## chalcopyrite CuAlS2 (space group I-42d, #122)
PET-OMAD-S (machine-learned potential) results
compression modulus: 87 GPa
measured: bulk modulus = 99 GPa (300 K, X-ray diffraction under pressure)

## Au (space group Fm-3m)
BLYP results
volume per atom: 19.5 A^3/atom
measured: volume = 16.88 Å³/atom (293 K, diffraction)

## Cr3Si-type Nb3Os
revPBE results
density of electronic states g(E) within roughly 0.2 eV on either side of the Fermi level: 0.671 states/eV per atom

## B32 LiAl, uniaxial [110] strain of -1%
PBEsol results
remark: doubtful: the k-mesh, or the interpolation on it, may be too coarse
resistivity ρ at 300 K: 33.6 μΩ·cm
measured: unstrained LiAl (NaTl type, Fd-3m): resistivity = 10 μΩ cm (approximate value)

## MgGeN2 (space group I-42d)
HSE06@PBE results
calculated band gap Eg: 3.91 eV
measured: MgGeN2 (Pna21): band gap = 4.28 eV (film, optical transmittance)

## wurtzite GaN, at 6 GPa
PBEsol results
compression modulus: 216 GPa
measured: GaN (wurtzite, P63mc): bulk modulus = 187 GPa (bulk material, high-pressure X-ray diffraction)

## rocksalt NaCl (space group Fm-3m, #225)
HSE06@PBE results
calculated band gap Eg: 6.47 eV
measured: band gap = 8.97 eV

## orthorhombic PtCu3 (space group Pmmm, #47)
PBEsol results
density of electronic states g(E) within roughly 0.2 eV on either side of the Fermi level: 0.354 states/eV per atom
average band velocity magnitude at EF: 6.682 10⁵ m/s
polarization-averaged intraband plasma energy: 6.311 eV
mean ρ0 × λ over crystal directions: 9.517 10⁻¹⁶ Ω m²

## quartz (SiO2) (space group P3_121, #152), uniaxial strain ∥ [0001]: +3.6%, transverse dimensions constant
PET-MAD-S 1.6 (machine-learned potential) results
E_strain: 5.273 meV/atom
σ (uniaxial, tension positive): 3.621 GPa

## antifluorite Be2C
PET-OMAD-S (machine-learned potential) results
volume per atom: 6.7 A^3/atom
measured: volume = 6.77 Å³/atom (diffraction)

## TiTaW2 (space group P4mm)
EAM (force field) results
compression modulus: 213 GPa

## CsCl-type GaRu
PBEsol results
electron-phonon coupling strength λ: 0.568
electron mean free path (EMFP) at 300 K: 5.584 nm

## L12 Pt3Sn (space group Pm-3m, #221)
LDA results
volume per atom: 15.9 A^3/atom
measured: volume = 16.00 Å³/atom (diffraction)

## cubic ZnS, uniaxial strain ∥ [110]: +2%, transverse dimensions constant
PBE+D3 results
direction-averaged hole mass mh (harmonic mean): 0.381 mₑ
E_strain: 3.025 meV/atom
σ (uniaxial, tension positive): 2.466 GPa
measured: unstrained ZnS (zincblende, F-43m): hole mass = 0.59 m_e (300 K)

## NiAs-type ScTe, uniaxial [0001] strain of +2.4%
r2SCAN results
basal-plane ρλ: 24.95 10⁻¹⁶ Ω m²
ρλ along the c-axis: 12.73 10⁻¹⁶ Ω m²
E_strain: 2.307 meV/atom
σ (uniaxial, tension positive): 1.274 GPa

## zincblende AlP
PBE+D3(BJ) results
volume per atom: 20.3 A^3/atom

## TiSi2C3 (space group I-4m2), +1% biaxial strain in the (001) plane
PET-OMat-S (machine-learned potential) results
E_strain: 2.229 meV/atom
mean biaxial stress (tension positive): 3.080 GPa

## trigonal MgZnO2 (space group P3m1, #156), (0001)-plane biaxial strain: -1%
PBEsol on HSE06 bands+SOC results
300 K electron mobility averaged over x, y and z: 183.7 cm2/V·s
mean electron mobility in the plane of strain at 300 K: 200.9 cm2/V·s
electron mobility μ⊥ (perpendicular to the strained plane, T = 300 K): 149.2 cm2/V·s

## cubic Mg2Zn (space group Fm-3m, #225)
PBEsol results
formation enthalpy: 0.06 eV per atom

## YLi2B2C (space group I4/mmm)
r2SCAN results
lowest Γ-point phonon frequency excluding acoustic modes (imaginary reported as negative): 152.3 cm-1

## beta1-Cu3Al (space group Fm-3m, #225)
PBEsol results
density of electronic states g(E) within roughly 0.2 eV on either side of the Fermi level: 0.269 states/eV per atom
average band velocity magnitude at EF: 11.67 10⁵ m/s

## NaCl-type YS, uniaxial [110] strain of -1%
PBE results
density of electronic states g(E) within roughly 0.2 eV on either side of the Fermi level: 0.461 states/eV per atom
average band velocity magnitude at EF: 8.586 10⁵ m/s
polarization-averaged intraband plasma energy: 6.754 eV
mean ρ0 × λ over crystal directions: 9.976 10⁻¹⁶ Ω m²
E_strain: 0.404 meV/atom
σ (uniaxial, tension positive): -0.656 GPa

## tetragonal Sn2GeSi (space group P-4m2, #115), (001)-plane biaxial strain: +2.4%
LDA results
E_strain: 9.666 meV/atom
mean biaxial stress (tension positive): 2.280 GPa

## alpha-Li2O, ε_biax = +2.4% in the (111) plane, all other strains zero
r2SCAN results
remark: doubtful: the cell isn't fully relaxed
calculated band gap Eg: 5.58 eV
measured: unstrained Li2O (Fm-3m): band gap = 8.0 eV